{"compound": "GaBP2", "space_group": "#26", "method": "DFT (PBEsol)", "compression modulus [GPa]": 117}
{"compound": "Cu2InAlO4", "space_group": "#12", "method": "r²SCAN+rVV10", "remark": "doubtful: it includes the strain energy of another functional's geometry", "ΔH_f [eV atom⁻¹]": -1.81}
{"compound": "ReTe2 (110)", "space_group": "#205", "system": "4.6 Å film", "method": "DFT (PBEsol)", "mean density of states in a window of roughly ±0.2 eV centred on E_F [states/eV per atom]": 0.824}
{"compound": "TiCuAl4", "space_group": "P4/nmm", "system": "Ta substituting for Ti, 1 in 4", "method": "MACE-MPA-0 (machine-learned potential)", "substitution energy [eV]": 0.32}
{"compound": "In2Ga2AlAs5 (010)", "space_group": "#8", "system": "6.1 Å film", "method": "DFT-LDA", "ionization energy [eV]": 5.24}
{"compound": "Li2TaNbO6", "space_group": "#146", "system": "W on the Nb site (WNb), 1 in 4", "method": "DFT (PBEsol)", "unit cell dimension a [Å]": 5.197, "c-axis lattice parameter [Å]": 14.16, "⟨d⟩ from the doped site to its 6 NNs [Å]": 1.982, "per-atom volume change ΔV/V_0 [%]": -0.348}
{"compound": "TiNiGe2", "space_group": "Pmn21", "system": "(100) surface, 9.8 Å film", "method": "r2SCAN meta-GGA", "mean density of states in a window of roughly ±0.2 eV centred on E_F [states/eV per atom]": 0.497}
{"compound": "LuScSbBi", "space_group": "#160", "method": "PET-OMAD-S (machine-learned potential)", "Hill shear modulus [GPa]": 22.38, "E_VRH [GPa]": 59.20, "C11 [GPa]": 79.21, "C12 [GPa]": 35.48, "C13 [GPa]": 49.01, "C33 [GPa]": 77.76}
{"compound": "graphite (C)", "space_group": "#194", "system": "isolated sheet, 5 layers", "method": "DFT-LDA", "work function Φ [eV]": 4.51, "experiment": "C (graphene, P63/mmc): work function = 4.39 eV (monolayer, threshold X-PEEM)"}
{"compound": "ordered Ge0.5Si0.5O2", "space_group": "#14", "method": "DFT (PBEsol)", "ΔH_f [eV atom⁻¹]": -2.29}
{"compound": "Hg3SI", "space_group": "Pm-3m", "method": "DFT (PBE)", "remark": "doubtful", "atomic volume [A^3/atom]": 31.5}
{"compound": "ordered W0.25Mo0.75S2", "space_group": "#25", "system": "neutral Mo vacancy defect (VMo) (site 3 of 3), 24-atom cell", "method": "DFT-LDA", "remark": "doubtful: the moment doesn't fit the electron count, so bands are partly filled on this k-mesh", "total spin magnetic moment of the cell [μB]": 1.778, "largest local spin magnetic moment μ_spin [μB]": 0.238}
{"compound": "Ge3SnSi2N8", "space_group": "#6", "method": "r2SCAN meta-GGA", "atomic volume [A^3/atom]": 12.3}
{"compound": "2H-WSe2", "system": "neutral Se self-interstitial (Se_i), under +2.4% of biaxial strain in the (0001) plane, 24-atom cell", "method": "PBE0", "remark": "doubtful: the k-mesh, or the interpolation on it, may be too coarse", "calculated largest E_g near the Fermi energy [eV]": 0.849, "calculated E_gap (HOMO-LUMO) [eV]": 0.849, "total spin magnetic moment of the cell [μB]": 0.000, "largest local spin magnetic moment μ_spin [μB]": 0.000, "experiment": "undoped WSe2 (P63/mmc): band gap = 1.2 eV (indirect)"}
{"compound": "SnSb2S2Te2", "space_group": "#166", "method": "r2SCAN meta-GGA", "calculated E_g [eV]": 0.00}
{"compound": "Al4Zr2C5", "space_group": "#166", "system": "neutral Al vacancy defect (VAl) (site 1 of 2), 44-atom cell, from the pure elements", "method": "DFT (PBEsol)", "energy of formation [eV]": 5.76}
{"compound": "NbWO4", "system": "(100) thin film, about 10 Å thick ({110} on the underlying tetragonal axes), with S for the outermost O", "method": "PBEsol+D3(BJ)-ATM+SOC", "calculated E_g [eV]": 0.00}
{"compound": "HfGeSi", "space_group": "#22", "method": "r2SCAN meta-GGA", "calculated E_g [eV]": 0.00}
{"compound": "zircon-type HfSiO4 (110)", "system": "7.0 Å film", "method": "PW91", "ionization energy [eV]": 7.92}
{"compound": "MgZn2Te3 (11-20)", "space_group": "#156", "system": "4.4 Å film", "method": "r²SCAN+rVV10", "ionization energy [eV]": 5.81}
{"compound": "Si3Ge5", "space_group": "P1", "method": "optB86b-vdW", "atomic volume [A^3/atom]": 20.5}
{"compound": "alpha-quartz SiO2", "method": "DFT (PBE)", "calculated minimum direct energy gap [eV]": 5.993, "experiment": "SiO2 (P42/mnm): optical gap = 8.75 eV (single crystal, 290 K, optical absorption threshold)"}
{"compound": "FeB-type HfSi (100)", "space_group": "#62", "system": "6.8 Å film", "method": "rVV10", "mean density of states in a window of roughly ±0.2 eV centred on E_F [states/eV per atom]": 0.564}
{"compound": "Cd4SSeTe2", "space_group": "#6", "system": "neutral Te vacancy defect (VTe) (site 1 of 2), 32-atom cell, from the pure elements", "method": "WC", "remark": "doubtful: it includes the strain energy of another functional's geometry", "energy of formation [eV]": 1.54}